DFT-PBE gives Ge2Sn (P-3m1, No. 164) a volume of 28 A^3/atom.
SevenNet-0 (machine-learned potential) gives HfZrTi6N8 (Amm2, No. 38) a volume of 10 A^3/atom.
PET-OMAD-S (machine-learned potential) gives SrLi3 (Fm-3m, No. 225) a volume of 29 A^3/atom.
DFT-PBEsol predicts that In2SiGeO7 (Cm, No. 8) has a volume of 12 A^3/atom.
DFT-PBE predicts that Hf2Ti2CN (Cmmm) has a volume of 14 A^3/atom.
MACE-MPA-0 (machine-learned potential) predicts that Ga4AlSb5 (Imm2, No. 44) has a volume of 30 A^3/atom.
Stillinger-Weber (force field) gives Zn5S3Se2 (C2, No. 5) a volume of 21 A^3/atom.
DFT-PBEsol gives MgSiO3 (C2/m) a volume of 9 A^3/atom. In experiments on MgSiO3 (Pbca), the volume is 10.42 Å³/atom (diffraction).